First-principles data

cubic InGe (No. 227); TPSS; heat of formation 0.17 eV/atom
trigonal ordered In0.25Ga0.75P0.75Sb0.25 (No. 156); r2SCAN+SOC; heat of formation -0.34 eV/atom
rhombohedral RbTlBa2Br6 (No. 146); r2SCAN meta-GGA; heat of formation -2.18 eV/atom
tetragonal SrAlLaIn (No. 99); SCAN+rVV10; heat of formation -0.44 eV/atom
VCo (Cmmm); RPA@r2SCAN (remark: doubtful: it includes the strain energy of another functional's geometry); heat of formation -0.07 eV/atom
tetragonal LiSr2CuO4 (No. 123); r2SCAN meta-GGA; heat of formation -2.18 eV/atom
MgHg3Te4 (R3m); MS-PBEl (remark: doubtful: it includes the strain energy of another functional's geometry); heat of formation -0.40 eV/atom
tetragonal Al2PtPd (No. 123); HSE06 hybrid DFT; heat of formation -1.08 eV/atom
tetragonal LaPt2Mg2 (No. 123); MACE-MPA-0 (machine-learned potential); heat of formation -0.86 eV/atom
trigonal TiSiC2 (No. 156); HSE06 hybrid DFT; heat of formation -0.20 eV/atom
Cs2Na2SeIBr (I4mm); MACE-MPA-0 (machine-learned potential); heat of formation -1.39 eV/atom
K4Se3S (P3m1); AM05; heat of formation -0.90 eV/atom
monoclinic LaAuTe2 (No. 12); MACE-MPA-0 (machine-learned potential) (remark: doubtful: it relaxed to a cell whose proportions differ from the given one's by over 8%); heat of formation -0.99 eV/atom
CaIn3 (Fm-3m); MS-B86bl; heat of formation -0.25 eV/atom
orthorhombic HfTa3CN3 (No. 38); r2SCAN+SOC (remark: doubtful: it includes the strain energy of another functional's geometry); heat of formation -1.17 eV/atom
hexagonal CdPbSSe (No. 187); mBEEF; heat of formation -0.49 eV/atom
monoclinic CuGaSeTe (No. 9); HSE06 hybrid DFT; heat of formation -0.52 eV/atom
MgNbVO2F8 (Cm); vdW-DF; heat of formation -3.33 eV/atom
Cs4PdPtH4 (Cmmm); HSE06 hybrid DFT; heat of formation -0.34 eV/atom
tetragonal Rb2TeO2F4 (No. 87); MS-PBEl; heat of formation -2.03 eV/atom
spinel CdAl2O4 (Fd-3m); DFT (PBEsol); heat of formation -2.51 eV/atom; vs measured: formation enthalpy -1917 kJ/mol (298 K, Kubaschewski's thermochemical tables)
Li2MoOF5 (Cm); vdW-DF2 (remark: doubtful: it includes the strain energy of another functional's geometry); heat of formation -2.96 eV/atom
monoclinic LaBiO4 (No. 15); r2SCAN+D4; heat of formation -2.21 eV/atom
rhombohedral ordered AlP0.125As0.625Sb0.25 (No. 160); mBEEF (remark: doubtful: it includes the strain energy of another functional's geometry); heat of formation -0.54 eV/atom